Computed values

Crystal	Space group	Case	Theory	Remark	Result	observed
Ru8Ga	I4/mmm	-	GGA-PBEsol	-	N(E) within ~0.2 eV of E$_{F}$ 0.807 states/eV per atom; arithmetic mean of the Voigt and Reuss shear moduli 158.6 GPa; VRH Young's modulus 403.8 GPa; elastic stiffness constant C$_{11}$ 494.2 GPa; elastic stiffness constant C$_{12}$ 193.6 GPa; elastic stiffness constant C$_{13}$ 202.3 GPa	-
Pb2ZrO2Se2	I4/mmm	+3% uniaxial strain along [110]	GGA-PBEsol	-	atomic volume 20.3 Å^3/atom	-
In$_{2}$Al$_{6}$As$_{6}$BiSb	Cm	+4.5% [100]/[010] shear strain	r²SCAN	-	total energy per atom referenced to zero strain 4.745 meV per atom; σ$_{shear}$ 1.291 GPa	-
MgMnSi	P4/nmm	-	SevenNet-0 (machine-learned potential)	doubtful: it relaxed to a cell whose proportions differ from the given one's by over 8%	elastic stiffness constant C$_{44}$ 7.02 GPa; Voigt-Reuss-Hill Poisson ratio ν$_{VRH}$ 0.393; v$_{L}$ (polycrystal) 5.112 km/s; polycrystalline transverse sound velocity 2.145 km/s; θ$_{D}$ from elastic constants 290.4 K	-
RuCu$_{3}$Al$_{4}$	P4/mmm	-	r²SCAN	-	formation energy per atom -0.38 eV atom⁻¹	-
C$_{28}$H$_{12}$F$_{4}$N$_{4}$O$_{2}$S$_{2}$	P-1	pressure: 3 GPa	r2SCAN+D3(BJ)-ATM	doubtful	reciprocal of the direction-averaged inverse hole effective mass 0.990 m_0	-
Hf3AlAs	Cmcm	-	r²SCAN	-	bulk modulus B$_{0}$ 118 GPa	-
Re$_{4}$FeAl$_{5}$	P4/mmm	-	PET-OMat-S (machine-learned potential)	-	elastic stiffness constant C$_{11}$ 198.4 GPa; elastic stiffness constant C$_{12}$ 236.4 GPa; elastic stiffness constant C$_{13}$ 177.7 GPa; elastic stiffness constant C$_{33}$ 249.6 GPa; elastic stiffness constant C$_{44}$ 138.1 GPa	-
Zr3Ti3Sn2Si	P-62m	-	LDA	doubtful: it includes the strain energy of another functional's geometry	formation energy per atom -0.67 eV atom⁻¹	-
MnFe$_{4}$	C2/m	(001) plane strained biaxially by +3.6%, remaining dimensions unchanged	r²SCAN	-	net spin moment 2.78 μ_B/atom	-
Ca$_{3}$WO$_{6}$ (tricalcium tungstate)	Fm-3m	-	r²SCAN	-	ρ 4.823 g/cc; mean nearest-neighbour (NN) spacing 2.135 Å; a 8.198 Å; avg. 1NN shell distance (Ca site) 2.760 Å	-
La$_{2}$PdNiSb$_{2}$	P-6m2	-	AM05	-	N(E) within ~0.2 eV of E$_{F}$ 0.575 states/eV per atom	-
MgCuGaTe$_{3}$	Cm	in the unit cell of MgCuInTe$_{3}$	GGA-PBEsol	-	arithmetic mean of the Voigt and Reuss shear moduli 18.60 GPa; VRH Young's modulus 47.37 GPa; Voigt-Reuss-Hill Poisson ratio ν$_{VRH}$ 0.274; v$_{L}$ (polycrystal) 3.507 km/s; polycrystalline transverse sound velocity 1.958 km/s	-
B$_{4}$PAsSb$_{2}$	Amm2	-	vdW-DF2	-	theoretical VBM–CBM gap 0.97 eV	-
Magnéli phase V$_{8}$O$_{15}$	-	ε_[010] = +1.5%, uniaxial	r²SCAN	-	atomic volume 10.0 Å^3/atom	unstrained V8O15 (P-1): volume 9.90 Å³/atom (diffraction)
Zr3B2	P4/mbm	-	GGA-PBEsol	-	formation energy per atom -0.50 eV atom⁻¹	-
KMoOsO$_{6}$	P312	in the unit cell of KCrOsO$_{6}$	r²SCAN	-	median of the optical transition energies 4.721 eV	-
Y3ScO6	R3	-0.8% uniaxial strain along [0001]	r²SCAN	-	atomic volume 13.7 Å^3/atom	-
CoPd$_{4}$Ni$_{2}$Cu	P4mm	(001) in-plane biaxial strain of +2%	LDA	-	N(E) within ~0.2 eV of E$_{F}$ 1.315 states/eV per atom; spin polarisation near the Fermi level -67.98 %; max. atomic spin moment m$_{s}$ 1.918 μ_B	-
FeSnSi$_{2}$	Cmcm	in the unit cell of FeAlSi$_{2}$	r²SCAN	-	mean nearest-neighbour (NN) spacing 2.353 Å; Sn-site bond length averaged over the 13 nearest neighbours 2.741 Å	-
Sr$_{2}$CuF$_{6}$	Cmce	-	HSE06	-	max. atomic spin moment m$_{s}$ 0.804 μ_B	-
Ni$_{2}$PdSn$_{4}$	R-3m	-	optPBE-vdW	-	N(E) within ~0.2 eV of E$_{F}$ 0.400 states/eV per atom	-
C$_{9}$H$_{11}$NO$_{3}$	P1	pressure: 1 GPa	rVV10	-	a 4.612 Å; unit-cell parameter b 6.491 Å; lattice parameter c 7.003 Å; ρ 1.481 g/cc; mean nearest-neighbour (NN) spacing 1.135 Å; min. N–1NN distance 1.030 Å	C9H11NO3 (P1): a = 4.801, b = 6.552, c = 7.505 Å (single crystal, 173 K, single-crystal X-ray diffraction, on the paper's own axes)
zincblende copper(I) bromide	-	-	GFN1-xTB (tight binding)	-	atomic volume 24.5 Å^3/atom	volume 23.03 Å³/atom (diffraction)